First-principles data

When rhombohedral Mg2CdZn3O6 (space group #146) is calculated with PBEsol, the volume is 12.4 Å³/atom.

We ran PBEsol on CuAl4 (space group Immm) and found that its volume is 15.1 Å³/atom.

When tetragonal LaRhGe3 (space group #107) is calculated with r2SCAN, the volume is 19.8 Å³/atom.

Measurements on SiO2 (P3221) find a volume of 12.56 Å³/atom (diffraction). We ran Tersoff (force field) on alpha-quartz SiO2 and found that its volume is 13.7 Å³/atom.

Measurements on VB2 (P6/mmm) find a volume of 7.82 Å³/atom (diffraction). When VB2 (space group Cmmm) is calculated with PBE, the volume is 7.9 Å³/atom.

We ran MACE-MPA-0 (machine-learned potential) on RhO2 (space group P42/mnm) and found that its volume is 10.9 Å³/atom.

We ran PET-MAD-S 1.6 (machine-learned potential) on HfZrCu2Si4 (space group P4mm) and found that its volume is 15.2 Å³/atom.

When orthorhombic TiVO4 (space group #65) is calculated with PBE, the volume is 10.4 Å³/atom.

In the lab, PbI2 (P3m1) shows a volume of 41.84 Å³/atom (diffraction). When 6H-PbI2 (space group #156) is calculated with PET-OMat-S+D3(BJ) (machine-learned potential), the volume is 41.9 Å³/atom.

We ran PBE on rhombohedral ordered CdS0.6Se0.4 (space group #166) and found that its volume is 22.0 Å³/atom.

As measured, In2Te5 (C2/c) has a volume of 35.19 Å³/atom (diffraction). When orthorhombic In2Te5 (space group #36) is calculated with PET-MAD-S 1.6+D3(BJ) (machine-learned potential), the volume is 34.6 Å³/atom.

When trigonal GaAlSbP (space group #156) is calculated with PBE+D3(BJ), the volume is 24.6 Å³/atom.

We ran r2SCAN on tetragonal BaPd2BiAs (space group #99) and found that its volume is 25.1 Å³/atom.

Experiment gives Cs2LiInCl6 (R-3m) a volume of 28.02 Å³/atom (diffraction). We ran vdW-DF on rhombohedral Cs2LiInCl6 (space group #166) and found that its volume is 30.7 Å³/atom.

Experiment gives SrNbO3 (Pnma) a volume of 13.07 Å³/atom (diffraction). We ran PBEsol on cubic perovskite SrNbO3 (space group Pm-3m) and found that its volume is 13.0 Å³/atom.

When NiAs-type ScTe is calculated with MACE-MPA-0 (machine-learned potential), the volume is 25.6 Å³/atom.